Calculations on TiMo5 (P-3m1) with DFT-PBEsol yield a direction-averaged Drude plasma frequency of 6.974 eV, an in-plane Drude plasma frequency of 7.153 eV, an ω_p ∥ c of 6.602 eV, a mean ρ_0 × λ over crystal directions of 7.706 10⁻¹⁶ Ω m², a resistivity–mean free path product in the basal plane of 7.507 10⁻¹⁶ Ω m² and a bulk resistivity × MFP, c direction of 8.139 10⁻¹⁶ Ω m².
Calculations on LiH2N (P-42_1m) with rev-vdW-DF2 yield an average volume per atom of 7.7 Å^3/atom. Measurements on LiH2N (I-4) find a volume of 8.13 Å³/atom (diffraction).
Calculations on HfTi2Fe3Al6 (Imm2) with DFT-r2SCAN (remark: without LO-TO splitting) yield a highest Γ-point phonon frequency of 428 cm⁻¹.
With evGW@r2SCAN, we obtain for 3R-copper indium oxide (+1% strain applied along the [0001] axis) a computed energy gap of 2.03 eV.
Calculations on KY2BiO6 (R3) (at 8 GPa) with DFT-r2SCAN yield a static dielectric constant κ of 10.5.
Calculations on Ti2Sn2Te3SSe4 (P1) (+3.6% shear strain between [010] and [001]) with optPBE-vdW (remark: doubtful: the gap is so narrow that the bands may be crossed or inverted) yield a computed E_g (direct) of 0.300 eV.
Calculations on tetradymite Te2Bi2S with AFQMC yield a cohesive energy per atom of 2.950 eV atom⁻¹.
With DFT-r2SCAN, we obtain for hexagonal InGaO3 (P6_3/mmc) (shear strain of +1.5% between the [0001] and [11-20] directions) a static dielectric constant κ of 11.8.